Crystal	Symmetry	System	Functional	Result	experiment
Ga2In2O8Sn	C2/m	-	vdW-DF2	computed smallest direct gap 1.591 eV	-
B2K4LiNaP4	Cm	at 3 GPa	r²SCANh	computed smallest direct gap 2.826 eV; median energy of the optical transitions 5.415 eV	-
AsCCl	I4mm	at 1.5 GPa	r²SCANh	computed smallest direct gap 3.512 eV	-
rock-salt cadmium monosulfide	Fm-3m	at 7.5 GPa	HSE06	computed smallest direct gap 3.348 eV	CdS (P63mc) at ambient pressure: band gap = 2.5 eV